Calculated properties

formula & symmetry & system & theory & remark & result & experiment \\
\hline
Na5In3O4 & Pmm2 & - & SevenNet-l3i5 (machine-learned potential) & - & V/N 18.6 Å3/atom & - \\
ScAlN2 & P3m1 & - & PBEsol & - & bulk modulus K 167 GPa & - \\
1T-TiTe2 & P-3m1 & - & LAK & - & electronic DOS in a window of about ±0.2 eV centered on the Fermi energy 0.385 states/eV per atom; ⟨vF⟩ 4.474 10⁵ m/s & - \\
Ga3AsSb2 & Cc & Cc site ordering & PET-MAD-S 1.6 (machine-learned potential) & - & energy per atom referenced to the Imm2 atomic arrangement -1.444 meV/atom & - \\
LuYO3 & P6_3/mmc & [0001] axis strained uniaxially by -3.6% & PBEsol & - & V/N 14.2 Å3/atom & - \\
InSe & - & sheet & PBEsol+D3(BJ) & without LO-TO splitting & highest phonon wavenumber at q = 0 (without LO–TO splitting) 235 cm-1 & - \\
Sn4S5Se3 & Cm & - & PBEsol & - & shortest Sn–neighbor distance in the first coordination shell 2.575 Å; maximum first-shell bond length around tin 2.706 Å & - \\
CuMgP & Pnma & [100], [001] shear strain component = +3% & r2SCAN & - & strain-induced change in total energy 2.494 meV/atom; shear stress 1.815 GPa & - \\
GeSi3 & P2/m & [100] axis strained uniaxially by +1% & PBE & without LO-TO splitting & highest phonon wavenumber at q = 0 (without LO–TO splitting) 484 cm-1 & Si0.75Ge0.25 (diamond-type random alloy, Fd-3m): highest zone-centre phonon 502 cm⁻¹ (film, 300 K, Raman scattering) \\
V2Nb3N5 & R-3m & - & PET-OMat-S (machine-learned potential) & - & V/N 10.2 Å3/atom & - \\
In2NSb & R3m & [11-20] axis strained uniaxially by -1.5% & r2SCAN & - & electronic DOS in a window of about ±0.2 eV centered on the Fermi energy 0.297 states/eV per atom; strain-induced change in total energy 0.972 meV/atom; σ (uniaxial, tension positive) -0.863 GPa & - \\
γ-SnF2 & P4_12_12 & - & SevenNet-l3i5 (machine-learned potential) & - & V/N 19.1 Å3/atom & SnF2 (P212121): volume 18.11 Å³/atom (diffraction) \\
NbYO4 & P2/c & - & r2SCAN & - & lowest zone-center optical phonon frequency (negative if imaginary) 138.6 cm-1 & - \\
GaCuI4 & I-4 & under biaxial strain of +1.5% in the (001) plane & HSEsol & - & computed minimum direct band gap 2.906 eV & - \\
W2CuCdO8 & P2 & - & PET-OMat-S (machine-learned potential) & - & lowest zone-center optical phonon frequency (negative if imaginary) 74.33 cm-1 & - \\
SnTi5N6 & C2/m & - & PET-OMat-S (machine-learned potential) & - & V/N 10.2 Å3/atom & - \\